Calculated properties

1. CSi₅ (I4̄m2): PBEsol ΔHf 0.23 eV per atom
2. PdHf₂ (I4/mmm): PBEsol ΔHf -0.53 eV per atom
3. MoTaC₂ (C2/m): PET-MAD-S 1.6 (machine-learned potential) ΔHf -0.33 eV per atom
4. Nb₃TaC₂N₂ (Cm): PET-OMat-S (machine-learned potential) ΔHf -0.71 eV per atom
5. Ta2Ag (I4/mcm): LDA (remark: doubtful: it includes the strain energy of another functional's geometry) ΔHf 0.49 eV per atom
6. InPb₂PO₆ (P4/mmm): MACE-MPA-0 (machine-learned potential) ΔHf -1.42 eV per atom
7. Ge₃Sb₂Se₃Te₃ (C2/m): PBE ΔHf -0.09 eV per atom
8. ScInSi₂O₇ (C2): PBE ΔHf -2.68 eV per atom
9. ordered Ti₀.₅Zr₀.₅O₂ (R3̄m): r²SCAN (remark: doubtful: it includes the strain energy of another functional's geometry) ΔHf -3.37 eV per atom [experiment: ZrTiO4 (alloy, Pbcn): formation enthalpy -2024 kJ/mol (298.15 K, oxide-melt solution calorimetry)]
10. CrRe2O9 (P4/mmm): WC (remark: doubtful: it includes the strain energy of another functional's geometry) ΔHf -1.61 eV per atom
11. HfSi3C2Ge2 (P3m1): LDA (remark: doubtful: it includes the strain energy of another functional's geometry) ΔHf 0.09 eV per atom
12. ordered Mg₀.₇₅Zn₀.₂₅O (C2/m): PBEsol ΔHf -2.47 eV per atom